Calculated properties

Hf2ZrVN4 (Pmmm), at 6 GPa by DFT-PBEsol (remark: doubtful: the run may have ended in a false, metastable or unconverged electronic or spin state) => magnetic moment per atom 0.00 μB per atom
tetragonal CmSi<sub>2</sub> (I4<sub>1</sub>/amd) by DFT-HSE06 (remark: doubtful: it relaxed to a cell whose proportions differ from the given one's by over 8%) => magnetic moment per atom 2.31 μB per atom
spinel CuCr<sub>2</sub>Te<sub>4</sub>, spins parallel by LDA (VWN) => magnetic moment per atom 0.76 μB per atom [measured: CuCr2Te4 (Fd-3m): net moment 0.714 μB/atom (roughly)]
C6H8Cl6Cu2N4 (P-1) by r²SCAN+D3(BJ) (remark: not the ground state) => magnetic moment per atom 0.08 μB per atom